Calculated properties

At the HSE06 level, LiNO3 (R-3c) shows an energy of formation of -0.95 eV/atom. Measurements on LiNO3 (R-3c) find a formation enthalpy of -483.1 kJ/mol (298 K).

According to MEAM (force field), Mn4Fe3Ni (Fmm2) has a transverse speed of sound in a polycrystal of 2.387 km/s and an elastic Debye temperature of 349.7 K.

At the PBEsol level, zinc-blende mercury telluride (P = 1 GPa) shows a volume of 33.8 Å³/atom. Measurements on HgTe (F-43m) at ambient pressure find a volume of 33.70 Å³/atom (diffraction).

According to HSE06, TaCu3 (Pm-3m, No. 221) has a lowest optical phonon at the zone centre (negative if imaginary) of 88.66 cm⁻¹.